First-principles data

Compound	Space group	System	Method	Remark	Result	experimental value
MgHoSn	I4/mmm	-	WC	-	density of states within about 0.2 eV of the Fermi energy 6.139 states/eV per atom; DOS spin polarization near E_F -93.74 %; maximum local spin moment 3.598 μB	ordered moment = 9.86 μB (for Ho, 2 K, neutron powder diffraction)
MoVS₃Se	Pm	sheet, 1L	r²SCAN+D3(BJ)-ATM	-	density of states within about 0.2 eV of the Fermi energy 0.555 states/eV per atom	-
CaNiSiGe₂	I4mm	(100) surface, 4.2-Å-thick slab	HSE	-	density of states within about 0.2 eV of the Fermi energy 0.462 states/eV per atom	-
TiPt2Cu	I4/mmm	(100) surface, 7.8 Å film	r²SCAN	-	density of states within about 0.2 eV of the Fermi energy 1.014 states/eV per atom	-
Nb₅Se₄	I4/m	(110) surface, 20.9-Å-thick slab	BLYP	-	density of states within about 0.2 eV of the Fermi energy 0.514 states/eV per atom	-
ZrTiSe₂Te₂	P2/m	sheet, 3-layer-thick film	DFT-LDA	-	density of states within about 0.2 eV of the Fermi energy 0.298 states/eV per atom	-
ZrPdIn₂	Cmcm	(010) surface, 10.4-Å-thick slab	r²SCAN+rVV10	-	density of states within about 0.2 eV of the Fermi energy 0.532 states/eV per atom	-
Zr4PtCu	P4/mmm	(110) surface, 9.3 Å film	HSE	-	density of states within about 0.2 eV of the Fermi energy 0.706 states/eV per atom	-
Sc2SbSe	P-6m2	(11-20) surface, 9.8 Å film	r²SCAN	-	density of states within about 0.2 eV of the Fermi energy 0.476 states/eV per atom	-
ScGe₂	Cmcm	(100) surface, 7.7-Å-thick slab	r²SCAN	-	density of states within about 0.2 eV of the Fermi energy 0.523 states/eV per atom	-
Pt2Sn3	R-3c	(10-11) surface, 11.1 Å film	HSE	doubtful	density of states within about 0.2 eV of the Fermi energy 0.416 states/eV per atom	-
BaPt2Zn2	I4/mmm	(100) surface, 8.6 Å film	GGA-PBEsol	-	density of states within about 0.2 eV of the Fermi energy 0.458 states/eV per atom	-
TaNi5	C2/m	-	optB88-vdW	-	density of states within about 0.2 eV of the Fermi energy 0.781 states/eV per atom	-
TiHfTaSe₆	Cm	-	r²SCAN+D3(BJ)	-	density of states within about 0.2 eV of the Fermi energy 0.386 states/eV per atom	-
La₅RuSn₂	-	(010) film, approximately 12 Å thick, indexed in the ordered unit cell, with Y on the outermost La sites	SG4	-	density of states within about 0.2 eV of the Fermi energy 0.999 states/eV per atom	-
Pt₃Cu₂	P4/m	(110) surface, 17.2-Å-thick slab	rev-vdW-DF2	-	density of states within about 0.2 eV of the Fermi energy 0.965 states/eV per atom	-
ZnIn₈	I4/mmm	(110) surface, 14.0-Å-thick slab	DFT-LDA	doubtful	density of states within about 0.2 eV of the Fermi energy 0.389 states/eV per atom	-
SnGe₃	R3̄	(112̄0) surface, 15.5-Å-thick slab	GGA-PBEsol	-	density of states within about 0.2 eV of the Fermi energy 0.332 states/eV per atom	-
Sr₂Ti₂AsSbOF₂	I4mm	-	r²SCAN	-	density of states within about 0.2 eV of the Fermi energy 0.409 states/eV per atom	-
Fe₂Ni₇	P3̄1m	-	BEEF-vdW	-	density of states within about 0.2 eV of the Fermi energy 0.982 states/eV per atom; DOS spin polarization near E_F -69.80 %; maximum local spin moment 2.671 μB	-
RuCoGaGe	F4̄3m	(110) surface, 8.3-Å-thick slab	HSE	-	density of states within about 0.2 eV of the Fermi energy 0.338 states/eV per atom	-
L21 MgNi₂Sb	-	(110) surface, 10.8-Å-thick slab	TM	-	density of states within about 0.2 eV of the Fermi energy 0.546 states/eV per atom	-
Rh2NiAl3	P4/mmm	(101) surface, 11.2 Å film	HSE	-	density of states within about 0.2 eV of the Fermi energy 0.314 states/eV per atom	-
rutile VO₂	-	(110) surface, 12.8-Å-thick slab	GGA-PBEsol	-	density of states within about 0.2 eV of the Fermi energy 0.371 states/eV per atom; DOS spin polarization near E_F 86.91 %; maximum local spin moment 1.005 μB	-
RuNi₂Cu₂	R3̄m	(101̄1) surface, 8.8-Å-thick slab	HSE	-	density of states within about 0.2 eV of the Fermi energy 0.552 states/eV per atom	-
BaMgCu2	P63/mmc	-	r²SCAN+rVV10+SOC	-	density of states within about 0.2 eV of the Fermi energy 0.560 states/eV per atom	-
VZrCN	R3̄m	(112̄0) surface, 6.2-Å-thick slab	DFT-LDA	-	density of states within about 0.2 eV of the Fermi energy 0.590 states/eV per atom	-
μ-Ta₆Ni₇	-	(101̄1) surface, 12.3-Å-thick slab	r²SCAN+rVV10	-	density of states within about 0.2 eV of the Fermi energy 0.971 states/eV per atom	-
TaSeTe	P3m1	-	HSE06+D3(BJ)	-	density of states within about 0.2 eV of the Fermi energy 0.519 states/eV per atom; mean carrier speed at the Fermi energy 5.650 10⁵ m/s	-
Ti₂Pt₃	Cmcm	(001) surface, 9.2-Å-thick slab	HSE12	-	density of states within about 0.2 eV of the Fermi energy 0.360 states/eV per atom	-
Ni₂SnSb	-	(010) film, ~10 Å thick, indexed on the ordered crystal's axes	HISS	-	density of states within about 0.2 eV of the Fermi energy 0.419 states/eV per atom	-
Mg₂Pd₂In₃	C2/m	(100) surface, 4.6-Å-thick slab	GGA-PBEsol	doubtful	density of states within about 0.2 eV of the Fermi energy 0.604 states/eV per atom	-